## Mn3(AsO4)2 (P2_1/c, No. 14)
r2SCAN+U results
mean atomic volume: 13.2 Å3/atom
measured: volume 13.09 Å³/atom (296 K, diffraction)

## NaRhO2 (P6_3/mmc, No. 194)
r2SCAN+rVV10 results
mean atomic volume: 10.7 Å3/atom
measured: NaRhO2 (R-3m): volume 10.75 Å³/atom (diffraction)

## V4Mo2O13 (C2/m, No. 12)
r2SCAN+U results
mean atomic volume: 12.2 Å3/atom

## Hf5Te4 (I4/m, No. 87)
r2SCAN results
mean atomic volume: 24.2 Å3/atom

## alpha-LaB3O6
HSE06 results
mean atomic volume: 10.6 Å3/atom
measured: volume 10.53 Å³/atom (diffraction)

## Mg5Ta3N8 (R-3m)
r2SCAN results
mean atomic volume: 10.4 Å3/atom

## KNaZn3O4 (Cm)
r2SCAN results
mean atomic volume: 13.4 Å3/atom

## Y2CoC (Cmcm, No. 63)
r2SCAN results
mean atomic volume: 18.9 Å3/atom

## W3Fe (P4/mmm, No. 123)
r2SCAN results
mean atomic volume: 15.1 Å3/atom

## Mn2CoGe (I-4m2)
r2SCAN results
mean atomic volume: 12.4 Å3/atom

## β-B2O3 (Cmc2_1, No. 36)
r2SCAN results
mean atomic volume: 7.5 Å3/atom
measured: B2O3 (P3121): volume 9.05 Å³/atom (diffraction)

## In2V2O7 (Fd-3m, No. 227)
r2SCAN+U results
mean atomic volume: 10.8 Å3/atom